Simulation summary

r²SCAN run on GaAlIr4Sr4Si2 (I4mm) finished: density = 7.506 g/cm³, mean distance to the nearest neighbour = 2.683 Å, lattice constant a = 6.011 Å, lattice constant c = 15.58 Å, mean distance from Ga to its 4 nearest neighbours = 2.540 Å, mean distance from Al to its 4 nearest neighbours = 2.481 Å
MACE-MPA-0 (machine-learned potential) run on BiScO4 (P2/c) finished: formation energy = -2.12 eV/atom
r²SCAN run on magnesium metagermanate ilmenite, +3% (10-10) biaxial strain (remark: without LO-TO splitting) finished: highest zone-center phonon = 689 cm-1 [expt.: unstrained MgGeO3 (R-3): highest zone-centre phonon = 719 cm⁻¹ (powder, 293 K, Raman spectroscopy)]
PBEsol run on Sn2Zn (C2/m) finished: volume = 22.9 Å³/atom
PET-OMat-S (machine-learned potential) run on Ga2ZnCo6V3 (Immm) finished: bulk modulus = 198 GPa
PET-OMat-S (machine-learned potential) run on VCu3S3Se (R3m), +1.5% uniaxial strain parallel to [11-20] finished: volume = 20.5 Å³/atom
PBEsol run on CaBe2PAs (I4mm) finished: formation energy = -0.63 eV/atom
BEEF-vdW run on Cu3InPd2 (P4/mmm) finished: volume = 15.2 Å³/atom